Computed values

titanium arsenide (TiAs) (No. 194) ((0001) plane strained biaxially by -1%) was studied in DFT-LDA, where its density of states within about 0.2 eV of the Fermi level equals 0.453 states/eV per atom.

β-FeB (Pnma) (+0.8% biaxial strain in the (001) plane) was studied in r²SCAN, where its density of states within about 0.2 eV of the Fermi level equals 0.595 states/eV per atom, its spin polarisation near the Fermi level equals -37.82 % and its largest spin moment on one atom equals 1.977 μB. Experiment gives unstrained FeB (Pnma) an ordered moment of 1.1 μB (for Fe, 4 K, magnetisation).